{"formula": "KNa2As", "sg": "R3m, #160", "xc": "PET-MAD-S 1.6 (machine-learned potential)", "VRH shear modulus G [GPa]": 10.17, "Young's modulus E in the Hill approximation [GPa]": 24.98, "elastic modulus C11 [GPa]": 46.10, "elastic modulus C12 [GPa]": 12.08, "elastic modulus C13 [GPa]": 1.63, "elastic modulus C33 [GPa]": 24.85}
{"formula": "TiAlSe", "sg": "P4/nmm, #129", "case": "lattice parameters set to ZrAlSe values", "xc": "MACE-MPA-0 (machine-learned potential)", "remark": "without LO-TO splitting", "highest Γ-point phonon frequency [cm^-1]": 359}
{"formula": "HfIrCu4", "sg": "F-43m, #216", "xc": "DFT (LDA)", "cell volume per atom [Å^3/atom]": 12.6}
{"formula": "SiBiSe3", "sg": "R-3", "xc": "r²SCAN+D3(BJ)", "calculated band-gap energy [eV]": 1.07}
{"formula": "SrHe2TiF6", "sg": "Fm-3m, #225", "xc": "SevenNet-l3i5 (machine-learned potential)", "remark": "without LO-TO splitting", "highest Γ-point phonon frequency [cm^-1]": 596}
{"formula": "Hg2PbGeP4", "sg": "I-4", "xc": "SCAN0", "cell volume per atom [Å^3/atom]": 23.7}
{"formula": "YPtSb", "sg": "F-43m, #216", "case": "-2.25% [111] uniaxial strain", "lab value": "unstrained YPtSb (F-43m): volume = 23.05 Å³/atom (diffraction)", "xc": "DFT-r2SCAN", "cell volume per atom [Å^3/atom]": 23.6}
{"formula": "Sc2Te3", "sg": "C2/c, #15", "case": "at 4 GPa", "xc": "DFT-r2SCAN", "longest Te–neighbour distance in the first coordination sphere [Å]": 2.875, "volume change [%]": -7.845}
{"formula": "CaIn2Te4", "sg": "I-4, #82", "xc": "DFT-HSE06", "calculated band-gap energy [eV]": 1.78}
{"formula": "ordered InAs0.8Sb0.2", "sg": "R3m, #160", "case": "at 1 GPa", "xc": "DFT-PBEsol", "wavenumber of the lowest-lying optical phonon at the Brillouin zone centre (negative if imaginary) [cm^-1]": 25.95}
{"formula": "HfNiBi", "sg": "F-43m, #216", "case": "(110) biaxial strain, ε = +3%", "xc": "DFT-HSE06", "calculated band-gap energy [eV]": 0.00}
{"formula": "Ta4CN3", "sg": "Pmm2", "xc": "MACE-MPA-0 (machine-learned potential)", "wavenumber of the lowest-lying optical phonon at the Brillouin zone centre (negative if imaginary) [cm^-1]": 111.4}